| compound | symmetry | system | method | remark | volume per atom [A^3/atom] | measured |
|---|---|---|---|---|---|---|
| HfZrV2Si2Ge2 | Pmm2 | - | PET-OMAD-S (machine-learned potential) | - | 15.9 | - |
| LuF₃ | P3̄m1 | -2.4% strain applied along the [0001] axis | PBE | doubtful | 13.5 | - |
| CaIn₂Si₂ | P4mm | under biaxial strain of +2% in the (001) plane | PET-MAD-S 1.6 (machine-learned potential) | - | 28.9 | - |
| wurtzite InN | P6₃mc | - | r²SCAN | - | 15.6 | volume = 15.39 Å³/atom (diffraction) |
| InAlN₂ | P3m1 | under biaxial strain of +2% in the (112̄0) plane | PET-OMat-S (machine-learned potential) | - | 13.6 | - |
| Co2NiSi6 | P-3m1 | - | PBE | - | 12.9 | - |
| HfTiO₄ | P4̄m2 | - | r²SCAN | - | 10.5 | - |
| Pt₃PdSi₄ | Pm | - | PBE | - | 15.4 | - |
| GaAlN2 | R-3m | -2% biaxial strain in the (0001) plane | LDA | - | 8.4 | - |
| Ga₂Al₃Sb₅ | R3m | - | r²SCAN | - | 29.3 | - |
| Co₄Hf₄Ge₇ | I4/mmm | under biaxial strain of +0.5% in the (001) plane | PET-OMat-S (machine-learned potential) | - | 15.2 | - |
| Nb₂WMoTe₈ | Pmm2 | - | rev-vdW-DF2 | - | 25.8 | - |
| Sn₂GeSiO₈ | I4̄ | under biaxial strain of +0.8% in the (110) plane | MACE-MPA-0+D3(BJ) (machine-learned potential) | - | 10.3 | - |
| Zr₁₁VO₂₄ | Pmm2 | - | PBE | - | 11.4 | - |
| Sr₂HfNbO₆ | P4/mmm | - | LDA | - | 13.1 | - |
| CuCo₄Ni₃ | P4̄m2 | - | PBEsol | - | 10.5 | - |
| ScAlO₃ | R3c | - | PBEsol | - | 9.8 | ScAlO3 (Pnma): volume = 9.30 Å³/atom (diffraction) |
| MgZnO₂ | R3̄m | - | PET-MAD-S 1.6 (machine-learned potential) | - | 9.5 | - |
| MgAl2S4 | Fd-3m | - | PW91 | - | 19.2 | MgAl2S4 (Pnma): volume = 19.10 Å³/atom (diffraction) |
| rock-salt GaN | - | - | PBE | - | 9.9 | GaN (P63mc): volume = 11.52 Å³/atom (diffraction) |
| Co₆AsP | C2 | under biaxial strain of -1.5% in the (010) plane | PET-OMat-S (machine-learned potential) | - | 11.2 | - |
| KSn₃P₃ | Pnma | -2.4% strain applied along the [010] axis | PBE | - | 29.3 | - |
| Ge₂Sb₂Se₂Te₃ | Cm | +0.5% strain applied along the [100] axis | r²SCAN | - | 30.6 | - |
| β-Ag₂Te | P2₁/c | under biaxial strain of +0.75% in the (001) plane | SevenNet-l3i5 (machine-learned potential) | - | 23.6 | unstrained Ag2Te (P21/c): volume = 22.61 Å³/atom (diffraction) |
| Mn₂CoNiSb₂ | R3m | under biaxial strain of +0.8% in the (112̄0) plane | PBE | - | 16.9 | - |
| NbOCl3 | P42/mnm | at 4.5 GPa | r2SCAN+D3(BJ) | - | 19.6 | NbOCl3 (P42/mnm) at ambient pressure: volume = 23.40 Å³/atom (diffraction) |
| R8 Si | - | - | PBE | - | 18.3 | Si (Fd-3m): volume = 20.02 Å³/atom (diffraction) |
| SnBi₅ | P6̄2m | - | PBEsol | - | 29.6 | - |
| NbMoPt₆ | P6̄m2 | +1% strain applied along the [0001] axis | r²SCAN | - | 15.6 | - |
| Te | C2/m | - | LDA | - | 31.4 | Te (P3121): volume = 34.00 Å³/atom (diffraction) |
| CuAlO₂ | P3m1 | - | PBE | - | 11.5 | CuAlO2 (R-3m): volume = 10.04 Å³/atom (diffraction) |
| Ga₄PAs₃ | Pm | P = 1 GPa | PBEsol+D3 | - | 21.8 | - |